Calculations on K2BiAsSnS6 (P3) with DFT (r2SCAN) yield a volume of 27 Å³ per atom. With DFT (PBEsol), we obtain for InLiH2F2 (R3m, No. 160) (external pressure of 6 GPa) a volume of 10 Å³ per atom. With DFT (PBE), we obtain for Ti4CN3 (C2/m, No. 12) (-1% isotropic strain within the (010) plane) a volume of 10 Å³ per atom. With rVV10, we obtain for CdGeSe2 (P4mm, No. 99) a volume of 26 Å³ per atom. With PET-OMat-S (machine-learned potential), we obtain for MgGeSb2 (R-3m, No. 166) a volume of 25 Å³ per atom. Calculations on Cd2SnGeO6 (R3, No. 146) (-1% isotropic strain within the (0001) plane) with PET-MAD-S 1.6 (machine-learned potential) yield a volume of 11 Å³ per atom. Calculations on AgCuHgI4 (P222, No. 16) (-1% isotropic strain within the (001) plane) with GFN1-xTB (tight binding) yield a volume of 36 Å³ per atom. With MACE-MPA-0 (machine-learned potential), we obtain for Li2TaNbO6 (R3, No. 146) a volume of 11 Å³ per atom. With DFT (PBE), we obtain for CdMg2Se3 (P-3m1, No. 164) a volume of 22 Å³ per atom. Calculations on VSe4 (C2/c, No. 15) with r2SCAN+D3(BJ) yield a volume of 24 Å³ per atom. Calculations on EuGe2-type CaSi2 with RPBE yield a volume of 22 Å³ per atom. As measured, it has a volume of 22.25 Å³/atom (diffraction). With PET-OMat-S (machine-learned potential), we obtain for Sc2InAl2N5 (R3m) (R3m order with 12% unlike pairs) a volume of 11 Å³ per atom. Calculations on Mn2HfTiO6 (R3, No. 146) with DFT (LDA) yield a volume of 11 Å³ per atom. Calculations on AgInAsCl (I2_12_12_1, No. 24) (-0.5% isotropic strain within the (001) plane) with DFT (PBEsol) yield a volume of 27 Å³ per atom. Calculations on V2SSe3 (P3m1, No. 156) (+2% isotropic strain within the (0001) plane) with PBE+D3(BJ) yield a volume of 19 Å³ per atom. With DFT (LDA), we obtain for ε-Ag3Sn (Pmmn, No. 59) (uniaxial [001] strain of +0.8%) a volume of 18 Å³ per atom. Measurements on unstrained Ag3Sn (Pmmn) find a volume of 18.49 Å³/atom (diffraction). With DFT (r2SCAN), we obtain for Hf3TiNb2N6 (C2/m, No. 12) (uniaxial [001] strain of -3%) a volume of 11 Å³ per atom. Calculations on Mg3Sb2 (Pn-3m, No. 224) with DFT (r2SCAN) yield a volume of 29 Å³ per atom. In experiments on Mg3Sb2 (P-3m1), the volume is 26.18 Å³/atom (diffraction). With DFT (r2SCAN), we obtain for HfZr4NbN6 (Cm) (-1.5% biaxial strain in the (001) plane) a volume of 12 Å³ per atom. With PET-MAD-S 1.6 (machine-learned potential), we obtain for Ti2N2S (Cmc21) (at 4 GPa) a volume of 17 Å³ per atom. Calculations on NbSiC2 (P63mc) (at 16 GPa) with DFT (PBE) yield a volume of 12 Å³ per atom. Calculations on monoclinic Li2MnO3 (-3% isotropic strain within the (001) plane) with MACE-MPA-0 (machine-learned potential) yield a volume of 8 Å³ per atom. In the lab, unstrained Li2MnO3 (C2/m) shows a volume of 8.32 Å³/atom (diffraction). Calculations on RuNiGe2 (P2_1, No. 4) (external pressure of 8 GPa) with DFT (PBE) yield a volume of 13 Å³ per atom. With vdW-DF-cx, we obtain for TiWO5 (I4mm, No. 107) (external pressure of 16 GPa) a volume of 15 Å³ per atom. With DFT (PBEsol), we obtain for Ca2ZrSnO6 (Amm2, No. 38) a volume of 14 Å³ per atom. With DFT (r2SCAN), we obtain for LiAg2Al (P4/mmm, No. 123) (P4/mmm-ordered, unlike-pair fraction 33%) a volume of 15 Å³ per atom. Experiment gives LiAg2Al (Fm-3m) a volume of 15.74 Å³/atom (diffraction). Calculations on RuCo4Si10 (R-3m) (-1.5% uniaxial strain along [0001]) with PET-OMat-S (machine-learned potential) yield a volume of 13 Å³ per atom. With DFT (PBEsol), we obtain for wurtzite SiGe (P63mc) (-2.4% biaxial strain in the (11-20) plane) a volume of 21 Å³ per atom. With MACE-MPA-0 (machine-learned potential), we obtain for SrCaHfTiO6 (I-4, No. 82) a volume of 13 Å³ per atom. Calculations on Si9Ge3N16 (P1, No. 1) with DFT (PBE) yield a volume of 11 Å³ per atom. With DFT (PBE), we obtain for Ni3Cu3Sn2 (Pm, No. 6) (external pressure of 9 GPa) a volume of 13 Å³ per atom. Calculations on BaCaHf2O6 (I-42m, No. 121) (external pressure of 4.5 GPa) with PW91 yield a volume of 14 Å³ per atom.